Computed values

formula	symmetry	method	remark	result	experiment
Ni3Ti-type TiPd$_3$	-	r2SCANh	-	volume 14.6 Å³/atom	TiPd3 (Pm-3m): volume 13.94 Å³/atom (diffraction)
sursassite (Mn$_2$Al$_3$Si$_3$O$_{11}$(OH)$_3$)	-	r2SCAN+rVV10	-	spin moment of Mn 4.23 μB	-
cubic strontium difluoride	Fm$\bar{3}$m, #225	PET-MAD (a learned potential that was trained on r2SCAN), at its own relaxed structure and not DFT's	-	volume 16.2 Å³/atom	volume 15.54 Å³/atom (diffraction)
Zn2P2S6	C2/m	B3LYP	it relaxed far from the starting structure	lattice constant a 6.092 Å; lattice constant b 10.553 Å; lattice constant c 11.131 Å; cell angle β 102.96 degrees	a = 5.98, b = 10.347, c = 6.806 Å (295 K, powder XRD, on the paper's own axes)
BiCuOSe	P4/nmm	SCAN	-	longitudinal speed of sound 3.80 km/s; transverse speed of sound 1.92 km/s; Debye temperature 246 K	longitudinal speed of sound 3290 m/s, transverse speed of sound 1900 m/s (298 K), Debye temperature 243 K (from elastic constants)
kesterite Cu2ZnGeS4	I-4	SCAN	-	formation energy -0.55 eV/atom	-
K$_2$B$_4$O$_7$ (dipotassium tetraborate)	P$\bar{1}$, #2	r2SCAN+D3	-	formation energy -2.59 eV/atom	K2B4O7 (phase not stated): formation enthalpy -796.9 kcal/mol (polycrystal, 298 K, solution calorimetry)
AlN (aluminium nitride)	F$\bar{4}$3m, #216	BEEF-vdW	-	lattice constant a 4.405 Å	a = 4.38 Å (zincblende, metastable polytype)
cubic BaTiO3	Pm-3m	rev-vdW-DF2	-	bulk modulus 172 GPa	bulk modulus 200 GPa (cubic perovskite)
BaMn$_2$As$_2$ (barium manganese arsenide)	I4/mmm, #139	DFT (PBEsol)	-	volume 20.9 Å³/atom	-
C15 HoRh$_2$	-	BLYP	-	formation energy -0.81 eV/atom	-
1T-ZrSe2	P-3m1	OFR2	-	formation energy -1.48 eV/atom	-
perovskite potassium tantalum oxide	-	rev-vdW-DF2	-	volume 12.8 Å³/atom	volume 12.69 Å³/atom (298 K, diffraction)
scheelite-type lead molybdenum oxide	-	PBE+D3	D3 may have made this false	elastic constant C33 86.0 GPa; elastic constant C44 26.1 GPa; elastic constant C66 36.1 GPa	C33 95.2 GPa (experiment of Gabrielyan 1975), C44 26.4 GPa (experiment of Gabrielyan 1975), C66 33.7 GPa (single crystal)
8H hexagonal perovskite LiBa$_4$Ta$_3$O$_{12}$	-	PBE0	-	lattice constant a 5.790 Å; lattice constant c 19.134 Å	a = 5.802, c = 19.085 Å (8H perovskite)
Th$_2$S$_3$ (dithorium trisulfide)	Pnma, #62	r2SCAN meta-GGA	-	volume 23.5 Å³/atom	volume 23.61 Å³/atom (diffraction)
tetragonal URu₂Si₂	I4/mmm	r2SCANh	-	volume 16.6 Å³/atom	volume 16.40 Å³/atom (diffraction)
dwornikite (NiSO$_4$·H$_2$O)	-	r2SCAN meta-GGA	-	bulk modulus 71 GPa	bulk modulus 60 GPa (monoclinic kieserite type (alpha), high-pressure crystallography)
corundum-type V2O3	R-3c	r2SCAN0	-	volume 10.0 Å³/atom	volume 9.88 Å³/atom (diffraction)
AlB2-type ScB2	P6/mmm	SCAN	-	formation energy -0.88 eV/atom	formation enthalpy -63.3 kcal/mol, or -0.915 eV/atom (298 K)
B1 cerium(III) nitride	-	optB86b-vdW	-	lattice constant a 5.030 Å	a = 5.019 Å (NaCl type, 298 K)
wurtzite-derived Zn$_2$PN$_3$	-	vdW-DF3-opt2	-	formation energy -0.51 eV/atom	-
Lu2O3	Ia-3	r2SCAN meta-GGA	-	isotropic shear modulus 74.8 GPa; isotropic Young's modulus 195 GPa; isotropic Poisson's ratio 0.301; elastic constant C11 248 GPa; elastic constant C12 121 GPa; elastic constant C13 121 GPa	shear modulus 69.31 GPa (Mn2O3 type, polycrystal, 293 K, 96% dense, resonance), Young's modulus 200 GPa (ceramic), Poisson's ratio 0.287 (293 K)
MgFe2O4	Imma	DFT (PBEsol)	in the model cell's axes, which needn't be the real crystal's	elastic constant C11 240 GPa; elastic constant C12 109 GPa; elastic constant C13 101 GPa; elastic constant C33 228 GPa; elastic constant C44 88.0 GPa; elastic constant C66 53.5 GPa	-
Sc$_5$Pb$_3$	P6$_3$/mcm, #193	r2SCAN0	-	formation energy -0.66 eV/atom	formation enthalpy -490 kJ/mol (give or take 0.03, by direct synthesis calorimetry)
perovskite potassium trifluoromagnesate	-	BEEF-vdW	without LO-TO splitting	highest zone-center phonon 409 cm-1	highest zone-centre phonon 456.7 cm⁻¹ (single crystal, infrared reflectivity at room temperature)
orthorhombic barium carbonate	Pnma, #62	revPBE	-	formation energy -2.17 eV/atom	formation enthalpy -1219 kJ/mol, or -2.527 eV/atom (witherite, 298 K)
Rh2VSn	I4/mmm	HSE06+D3	-	lattice constant a 4.123 Å; lattice constant c 6.859 Å	a = 4.062, c = 7.291 Å (diffraction)
rock-salt niobium(IV) carbide	Fm$\bar{3}$m, #225	BEEF-vdW	-	elastic constant C33 658 GPa; elastic constant C44 168 GPa; elastic constant C66 168 GPa	C44 150 GPa (rock salt, single crystal)
Ba$_6$BiB$_3$S$_{12}$	P2$_1$/c, #14	HSE06 hybrid DFT	-	volume 26.1 Å³/atom	volume 25.68 Å³/atom (293 K, diffraction)
Li2ZrF6	P-31m	HSE06 hybrid DFT	-	lattice constant a 4.988 Å; lattice constant c 4.661 Å	a = 4.98, c = 4.66 Å
LiNb$_3$O$_8$ (lithium triniobate)	P2$_1$/c, #14	RPBE	-	calculated least direct gap 3.27 eV	band gap 3.89 eV (powder, optical absorption edge)